First-principles data

Compound & Space group & System & Theory & Remark & Result & experimental value \\
\hline
cubic Ra₂ZrSnO₆ & Fm3̄m, #225 & point defect K_Ra, 1 out of 8 & r²SCAN & - & largest on-site spin moment 0.046 μ_B & - \\
orthorhombic U₃O₈(100) surface & Cmmm, #65 & film 6.9 angstroms in thickness & r²SCAN & - & largest on-site spin moment 0.853 μ_B & - \\
tetragonal Cs₂IrBr₅ & P4/mmm, #123 & - & HSE & - & largest on-site spin moment 0.003 μ_B & - \\
wolframite-type NiWO₄ & - & - & GGA-PBEsol & not the ground state & largest on-site spin moment 1.528 μ_B & ordered moment 2.25 μB (for Ni, by neutron diffraction, on a single crystal) \\
trigonal Ag₂IrF₆ & P3̄1m, #162 & - & HSE & - & largest on-site spin moment 0.774 μ_B & - \\
B4PAs2Sb & R3m & neutral As vacancy (site 1 of 2), 32-atom cell & GGA-PBEsol & doubtful: the cell, or its vacuum, may be too small for this result & largest on-site spin moment 0.363 μ_B & - \\
α-Fe₂O₃(112̄0) surface & R3̄c, #167 & film 9.4 angstroms in thickness & HSEsol & - & largest on-site spin moment 4.106 μ_B & - \\
rhombohedral NdAlH₆ & R3̄m, #166 & - & PBEsol+SOC & - & largest on-site spin moment 2.813 μ_B; largest single-atom μ_orb (magnitude) 2.608 μ_B & - \\
triclinic CuTa₂O₆(001) surface & P1̄, #2 & film 5.9 angstroms in thickness & r²SCAN+D3(BJ)-ATM & not the ground state & largest on-site spin moment 0.709 μ_B & - \\
NbMoCo4 & P-3m1 & (10-10) surface, 4.0 Å film & HSEsol & doubtful & largest on-site spin moment 1.933 μ_B & - \\
trigonal Cs₂NaMnH₆ & P3̄m1, #164 & - & r²SCAN+rVV10 & - & largest on-site spin moment 1.723 μ_B & - \\
trigonal BaRuV₂O₈(101̄0) surface & P3̄m1, #164 & film 4.8 angstroms in thickness & HISS & - & largest on-site spin moment 0.671 μ_B & - \\
InNiF6 & R-3 & - & vdW-DF2 & - & largest on-site spin moment 0.833 μ_B & - \\
monoclinic Cu₂NiSnO₄ & P2/m, #10 & - & N12 & - & largest on-site spin moment 1.472 μ_B & - \\
NaFeGe₂O₆ pyroxene(001) surface & - & film 7.9 angstroms in thickness & MS1 & not the ground state & largest on-site spin moment 4.120 μ_B & - \\
tetragonal Tl₂CrFeF₆ & I4/mmm, #139 & - & TASK & - & largest on-site spin moment 3.884 μ_B & - \\
tetragonal Na₂MnSnSe₄ & P4̄, #81 & - & rMS-RPBEl & - & largest on-site spin moment 4.353 μ_B & - \\
cubic Gd₃Cu₃Sb₄ & I4̄3d, #220 & - & GGA-PBEsol & - & largest on-site spin moment 6.955 μ_B & - \\
trigonal NaNiO₆I(112̄0) surface & P312, #149 & film 7.4 angstroms in thickness & EV93 & - & largest on-site spin moment 0.835 μ_B & - \\
Sc2CrF8 & C2/m & (110) surface, 10.2 Å film & r²SCAN+rVV10 & - & largest on-site spin moment 3.257 μ_B & - \\
rhombohedral BaOsF₆(112̄0) surface & R3̄m, #166 & film 3.8 angstroms in thickness & r²SCAN+rVV10 & - & largest on-site spin moment 1.203 μ_B & - \\
monoclinic LiFeAl₂O₆(010) surface & C2/m, #12 & film 16.8 angstroms in thickness & HSE & not the ground state & largest on-site spin moment 2.843 μ_B & - \\
orthorhombic Cs₂Rh₂NiS₄(110) surface & Fmmm, #69 & film 5.1 angstroms in thickness & HSE & - & largest on-site spin moment 0.957 μ_B & - \\
rhombohedral FeCuO₃ & R3̄, #148 & - & r²SCAN+rVV10 & not the ground state & largest on-site spin moment 1.875 μ_B & - \\